{"compound": "AgBaSb", "space_group": "P6_3/mmc, No. 194", "method": "HSE06 hybrid DFT", "calculated least direct gap [eV]": 1.03}
{"compound": "beryllium silicate", "space_group": "Imma, No. 74", "method": "HSE06 hybrid DFT", "calculated least direct gap [eV]": 8.74, "measured": "Be2SiO4 (R-3): band gap = 8.5 eV (single crystal, 300 K, estimate from VUV reflection and luminescence excitation spectra)"}